First-principles data

We ran PBE on Li16Ta2N8O in R-3 (+1.5% biaxial strain in the (0001) plane) and found that its cell parameter a is 6.070 Å, its length of lattice vector c is 25.18 Å, its density is 3.727 g/cc, its mean NN distance is 2.022 Å, its minimum distance from O to its nearest neighbors is 1.936 Å and its distance from O to its farthest first-shell neighbor is 2.068 Å.
We ran LDA on tetragonal Ca2AlTaO6 in I4/m, tetragonal (at 16 GPa) and found that its cell parameter a is 5.162 Å, its length of lattice vector c is 7.543 Å, its density is 6.346 g/cc, its mean NN distance is 1.941 Å, its minimum distance from O to its nearest neighbors is 1.830 Å and its distance from O to its farthest first-shell neighbor is 1.938 Å.
We ran PBE on orthorhombic Sr3Co2Ga6 in Immm, orthorhombic and found that its cell parameter a is 4.418 Å, its lattice constant b is 4.545 Å and its length of lattice vector c is 24.47 Å.
When trigonal GeSSe in P3m1, trigonal (+0.5% [1-100] uniaxial strain) is calculated with PBE+D3(BJ), the cell parameter a is 3.524 Å, the length of lattice vector c is 5.837 Å, the density is 4.873 g/cc, the mean NN distance is 2.480 Å, the minimum distance from Ge to its nearest neighbors is 2.453 Å and the distance from Ge to its farthest first-shell neighbor is 2.540 Å. In the lab, unstrained GeSSe (β) shows a density of 3.6 g/cm³ (after shock compression).
We ran PBEsol on AgGaSeTe in P3m1 and found that its cell parameter a is 3.841 Å, its length of lattice vector c is 6.877 Å, its density is 7.262 g/cc, its mean NN distance is 2.754 Å, its minimum distance from Ag to its nearest neighbors is 2.808 Å and its distance from Ag to its farthest first-shell neighbor is 3.207 Å.
When C15 CaAl2 in Fd-3m, cubic (at 0.5 GPa) is calculated with PBEsol, the cell parameter a is 7.922 Å, the density is 2.513 g/cc, the mean NN distance is 2.962 Å, the minimum distance from Ca to its nearest neighbors is 3.284 Å, the distance from Ca to its farthest first-shell neighbor is 3.430 Å and the volumetric strain is -0.817 %. In the lab, CaAl2 (cF24, Fd-3m) at ambient pressure shows a = 8.06 Å. In the lab, CaAl2 (Fd-3m) at ambient pressure shows a density of 2.405 g/cm³ (X-ray density).
When monoclinic SiGeN2O in P2_1, monoclinic (+1% biaxial strain parallel to (100)) is calculated with PBEsol, the cell parameter a is 5.353 Å, the lattice constant b is 5.037 Å, the length of lattice vector c is 5.444 Å, the density is 3.672 g/cc, the mean NN distance is 1.702 Å and the minimum distance from N to its nearest neighbors is 1.735 Å.
We ran r2SCAN on tetragonal Sr3HfTiO7 in I4mm, tetragonal and found that its cell parameter a is 4.018 Å, its length of lattice vector c is 20.58 Å, its density is 6.011 g/cc and its mean NN distance is 2.133 Å.
We ran PBE on trigonal lutetium(III) fluoride in P-3m1, trigonal (-3.6% [0001] uniaxial strain) (remark: doubtful) and found that its cell parameter a is 3.887 Å, its length of lattice vector c is 4.099 Å, its mean NN distance is 2.169 Å, its minimum distance from Lu to its nearest neighbors is 2.049 Å and its distance from Lu to its farthest first-shell neighbor is 2.288 Å.
We ran PBE+D3(BJ) on orthorhombic MgSnO2 in Imma, orthorhombic (at 4 GPa) and found that its cell parameter a is 5.474 Å, its lattice constant b is 5.533 Å, its length of lattice vector c is 7.889 Å, its density is 4.865 g/cc, its mean NN distance is 2.044 Å and its minimum distance from Mg to its nearest neighbors is 1.993 Å.
When orthorhombic Fe5Co2Pd2Ni in Amm2, orthorhombic is calculated with PBEsol, the cell parameter a is 2.687 Å, the lattice constant b is 4.141 Å, the length of lattice vector c is 21.43 Å, the density is 9.311 g/cc and the mean NN distance is 2.427 Å.
We ran PBE on trigonal RuCoNiSi6 in P3m1, trigonal and found that its cell parameter a is 3.860 Å, its length of lattice vector c is 9.606 Å, its density is 5.187 g/cc and its mean NN distance is 2.338 Å.
When stannite copper zinc tin sulphide (+1.5% biaxial strain parallel to (110)) is calculated with PBEsol, the cell parameter a is 5.383 Å, the length of lattice vector c is 10.93 Å, the density is 4.611 g/cc, the mean NN distance is 2.314 Å, the minimum distance from Zn to its nearest neighbors is 2.343 Å and the distance from Zn to its farthest first-shell neighbor is 2.357 Å. Experimentally, unstrained Cu2ZnSnS4 (kesterite, I-42m) has a = 5.427, c = 10.848 Å (powder, X-ray diffraction) and a density of 4.567 g/cm³ (powder, X-ray density, X-ray diffraction).
We ran PBE on Ti2NbN3 in P-3m1 (+1.2% biaxial strain in the (0001) plane) and found that its cell parameter a is 3.071 Å, its length of lattice vector c is 7.434 Å, its density is 6.307 g/cc, its mean NN distance is 2.146 Å, its minimum distance from N to its nearest neighbors is 2.129 Å and its distance from N to its farthest first-shell neighbor is 2.210 Å.
We ran PBE on GeSiO4 in P21 and found that its cell parameter a is 5.074 Å, its lattice constant b is 5.112 Å, its length of lattice vector c is 7.141 Å, its density is 2.953 g/cc, its mean NN distance is 1.673 Å and its conventional-cell β is 90.28 degrees.
When CaCd2P2 in P-3m1 is calculated with PBEsol, the cell parameter a is 4.252 Å, the length of lattice vector c is 6.930 Å, the density is 5.002 g/cc, the mean NN distance is 2.672 Å, the minimum distance from Cd to its nearest neighbors is 2.600 Å and the distance from Cd to its farthest first-shell neighbor is 3.113 Å. In the lab, it shows a = 4.277, c = 7.031 Å (diffraction) and a density of 4.87 g/cm³ (CaAl2Si2 type, X-ray density, X-ray diffraction).
When trigonal ordered SnS1.75Se0.25 in P3m1, trigonal (+3% [0001] uniaxial strain) is calculated with PBE+D3(BJ), the cell parameter a is 3.680 Å, the length of lattice vector c is 24.07 Å, the density is 4.577 g/cc, the mean NN distance is 2.597 Å, the minimum distance from Se to its nearest neighbors is 2.687 Å and the distance from Se to its farthest first-shell neighbor is 2.687 Å.
We ran PBE+U on hexagonal Co4InAlO7 in P6_3/mmc, hexagonal and found that its cell parameter a is 3.307 Å and its length of lattice vector c is 32.74 Å.
When rhombohedral HfNb4C2N3 in R3m, rhombohedral is calculated with PBEsol, the cell parameter a is 3.133 Å, the length of lattice vector c is 38.51 Å, the density is 9.378 g/cc, the mean NN distance is 2.200 Å, the minimum distance from N to its nearest neighbors is 2.181 Å and the distance from N to its farthest first-shell neighbor is 2.260 Å.
When ErGa3 in Pm-3m (at 10 GPa) is calculated with PBEsol, the cell parameter a is 4.016 Å, the density is 9.652 g/cc, the mean NN distance is 2.840 Å, the minimum distance from Ga to its nearest neighbors is 2.840 Å, the distance from Ga to its farthest first-shell neighbor is 2.840 Å and the volumetric strain is -10.28 %. When ErGa3 (Pm-3m) at ambient pressure is measured, a = 4.211 Å (diffraction).
When rhombohedral BaMgSe2 in R-3m, rhombohedral (at 4 GPa) is calculated with PBE, the cell parameter a is 4.197 Å, the length of lattice vector c is 20.71 Å, the density is 5.038 g/cc, the mean NN distance is 2.891 Å, the minimum distance from Ba to its nearest neighbors is 3.181 Å and the distance from Ba to its farthest first-shell neighbor is 3.181 Å.
We ran PBEsol on monoclinic carbon dioxide in C2, monoclinic (-3% biaxial strain parallel to (001)) and found that its cell parameter a is 5.879 Å, its lattice constant b is 9.692 Å, its length of lattice vector c is 4.049 Å, its density is 2.751 g/cc, its mean NN distance is 1.380 Å and its minimum distance from C to its nearest neighbors is 1.367 Å. Experimentally, unstrained CO2 (dry ice, Pa-3) has a density of 1560 kg/m³.
When tetragonal Li2La2Hf3Se10 in I4/mmm, tetragonal (at 4 GPa) is calculated with PBEsol, the cell parameter a is 5.062 Å, the length of lattice vector c is 29.30 Å, the density is 7.154 g/cc, the mean NN distance is 2.601 Å and the mean distance between the hafnium site and the 6 closest atoms is 2.575 Å.
We ran PBE+U on Mg2MnO4 in Pbam and found that its cell parameter a is 5.131 Å, its lattice constant b is 9.078 Å and its length of lattice vector c is 2.932 Å.